First-principles data

formula; space group; system; theory; remark; result; experiment
zinc-blende GaN; F-43m; +2.4% biaxial strain in the (110) plane; LDA; -; "energy difference ΔE with respect to the unstrained lattice 16.07 meV per atom; mean biaxial stress (tension positive) 9.368 GPa"; -
Fr₅CuO₂Te; P4/mmm, no. 123; (110) plane strained biaxially by -1%; PBEsol; -; lowest zone-center optical phonon frequency (negative if imaginary) 23.94 cm-1; -
HfTeSe; C2/m; at 4 GPa; HSE06+D3(BJ); -; volume per atom 24.1 Å3/atom; -
Ag₃AuSe₂; R32, no. 155; under uniaxial strain of -2% in the [11-20] direction; HSE06; -; "calculated minimum direct energy gap 1.131 eV; energy difference ΔE with respect to the unstrained lattice 0.735 meV per atom; σ (uniaxial, tension positive) -0.508 GPa"; unstrained Ag3AuSe2 (I4132): band gap = 0.9 eV (powder, diffuse reflectance)
In₂GaAl₂P₅; I-4m2, no. 119; -; PET-MAD-S 1.6 (machine-learned potential); -; "second-order elastic constant C44 52.38 GPa; Poisson's ratio (Voigt–Reuss–Hill average) 0.270; theoretical Vickers hardness (Hv, empirical model) 6.028 GPa; aggregate compressional wave velocity VP 5.799 km/s; shear sound speed (polycrystalline) 3.257 km/s; θD from elastic constants 382.6 K"; -
Rb2CrF4; I4/mmm; -; r2SCAN+rVV10; -; net spin moment 0.57 μB per atom; -
Y4S4TeSe; C2/m; -; r²SCAN; without LO-TO splitting; highest-frequency Γ mode without LO–TO splitting 321 cm-1; -
Ba₃Y; Fm-3m, no. 225; -; MS2; -; volume per atom 51.6 Å3/atom; -
LiTaPtZn; F-43m, no. 216; -; HSE06; -; calculated band gap Eg 1.20 eV; -
Mg₂AgAlSe₄; I-42m, no. 121; -; HISS; -; effective mass of electrons 0.20 m_0; -
Hf₃Co₂Cu; P4/mmm, no. 123; -; r²SCAN; -; "lattice parameter along the a axis 3.157 Å; unit-cell edge length c 9.488 Å; ρ 12.59 g/cc; ⟨dNN⟩ 2.725 Å"; -
CdAlSbSe; R3m, no. 160; -; r²SCAN; -; effective mass of electrons 0.12 m_0; -